Calculated properties

- B1 lead telluride: DFT (PBEsol) mean atomic volume 33 Å^3/atom; vs lab value: volume = 33.73 Å³/atom (diffraction)
- NbMoPt₂ (Pm), +1% (001) biaxial strain: DFT (r2SCAN) mean atomic volume 16 Å^3/atom
- Mg₂SO (P4/mmm), -0.5% (001) biaxial strain: BLYP calculated E_gap 3.0 eV
- iron(III) tantalate (FeTaO₄) (F222), +1.6% [100] uniaxial strain: mBJ maximum local spin moment 4.066 Bohr magnetons; vs lab value: unstrained FeTaO4 (P42/mnm): ordered moment = 2.96 μB (for Fe, 77 K)
- ZrCr₃N₄ (Cmmm), 9 GPa: DFT (PBE) spin polarization ratio near the Fermi energy 40.16 %, maximum local spin moment 2.594 Bohr magnetons
- SrBaTi2O6 (P4/mmm), +1% biaxial strain in the (001) plane: PBE0 calculated min. direct gap 4.215 eV; vs lab value: SrBaTi2O6 (alloy, Pm-3m): smallest direct gap = 3.96 eV (film, optical transmittance)
- ScInN₂ (R-3m), -2.25% uniaxial deformation along [0001], cell otherwise fixed: DFT (PBEsol) ⟨d_NN⟩ 2.245 Å, minimum first-shell coordination distance d_min of N 2.226 Å, maximum distance from N to its first-shell neighbors 2.302 Å
- ReAsF (P-6m2): PBE+D3(BJ) enthalpy of formation -0.1 eV atom⁻¹
- Ga₈P₅As₂Sb (R3m): PET-OMat-S (machine-learned potential) (remark: without LO-TO splitting) maximum zone-center phonon frequency (no LO-TO splitting) 361 1/cm
- Ba2Cu2PSb (P-6m2): DFT (PBEsol) calculated E_gap 0.0 eV
- WMoN2 (Imm2): DFT (PBEsol) DOS within ~0.2 eV of E_F 0.529 states/eV per atom, avg. Fermi velocity v_F 5.862 10⁵ m/s
- WTiO4 (Pmmm), -1.5% biaxial strain in the (100) plane: DFT (r2SCAN) DOS within ~0.4 eV of E_F 0.475 states/eV per atom, strain energy per atom 6.605 meV atom⁻¹, average in-plane stress (tensile positive) -6.126 GPa